DFT results

## TaTi2Mo5 [P42/mmc]
r2SCAN results
N(E) within ~0.4 eV of E<sub>F</sub>: 1.001 states/eV per atom

## MnPdTe<sub>4</sub> [P2/m, No. 10]
BEEF-vdW results
N(E) within ~0.4 eV of E<sub>F</sub>: 0.570 states/eV per atom
spin polarisation near the Fermi level: -18.98 %
max. atomic spin moment m<sub>s</sub>: 2.751 Bohr magnetons

## La<sub>2</sub>Si<sub>2</sub>O<sub>7</sub> [C2/m, No. 12], N incorporated on the O sublattice (site 1 of 3), substituted fraction x = 1/21
r2SCAN results
unit-cell edge length a: 7.223 Å
unit-cell parameter b: 9.583 Å
c lattice constant: 4.586 Å
mean distance between the dopant and the closest atom: 1.713 Å
relative change in mean atomic volume: -4.553 %

## Ge7Si [Pm]
PBEsol+D3(BJ) results
calculated electronic gap between occupied and empty levels: 0.017 eV

## In2Si2O7 [Fd-3m], Co substituting for In, 1 in 8
HSE06 results
calculated electronic gap between occupied and empty levels: 1.672 eV
net magnetic moment of the simulation cell (spin only): 4 Bohr magnetons
max. atomic spin moment m<sub>s</sub>: 3.104 Bohr magnetons

## CsKCa<sub>2</sub>Sb<sub>2</sub> [P4mm, No. 99]
AK13 results
remark: doubtful
harmonic average of the effective mass of holes over crystal directions: 1.992 m₀

## AlIn3AsSb3 [Cm]
r2SCAN results
harmonic average of the effective mass of holes over crystal directions: 0.077 m₀
G<sub>VRH</sub>: 26.46 GPa
Hill Young's modulus E<sub>H</sub>: 67.42 GPa
alloy formation enthalpy from the I-42m parent compounds In<sub>4</sub>AsSb<sub>3</sub> and Al<sub>4</sub>AsSb<sub>3</sub>: 2.332 meV per atom
isotropic Poisson ratio (VRH): 0.274
calculated Vickers hardness (empirical relation): 3.995 GPa

## Pb<sub>3</sub>GeSe<sub>6</sub> [Pm, No. 6]
PET-OMat-S (machine-learned potential) results
remark: doubtful: it includes the strain energy of another functional's geometry
heat of formation: -0.28 eV per atom

## RuRh5Pd2 [I4/mmm], neutral Pd vacancy, 32-atom cell
r2SCAN results
N(E) within ~0.4 eV of E<sub>F</sub>: 1.277 states/eV per atom

## Ca<sub>5</sub>Zn<sub>4</sub>Ge [P4/mmm, No. 123]
PET-OMat-S (machine-learned potential) results
compression modulus: 33 GPa

## β-CuI [P-3m1, No. 164]
rVV10 results
volume: 27.2 Å^3/atom
experiment: CuI (F-43m): volume 27.74 Å³/atom (diffraction)

## In5Al2N3As4 [R3m], P substituting for As (site 4 of 4), 25% P
HSE06 results
N(E) within ~0.4 eV of E<sub>F</sub>: 0.042 states/eV per atom

## D03 Fe3Ga [Fm-3m], Co substituting for Fe (next to 8 Fe), 1 in 24
PBEsol results
N(E) within ~0.4 eV of E<sub>F</sub>: 0.978 states/eV per atom
spin polarisation near the Fermi level: -32.66 %
net magnetic moment of the simulation cell (spin only): 46.79 Bohr magnetons
max. atomic spin moment m<sub>s</sub>: 2.424 Bohr magnetons

## SrYF<sub>5</sub> [C2/c, No. 15], H incorporated on the F sublattice (2-fold site), substituted fraction x = 1/20
PBEsol results
substitutional energy: 5.01 eV

## PtAuBi<sub>2</sub> [R-3m, No. 166]
HSE06 results
N(E) within ~0.4 eV of E<sub>F</sub>: 0.336 states/eV per atom

## HfTaAg [P4/nmm, No. 129], (101)-oriented surface, 12.8 Å slab
PBEsol results
surface formation energy: 2.19 J m⁻²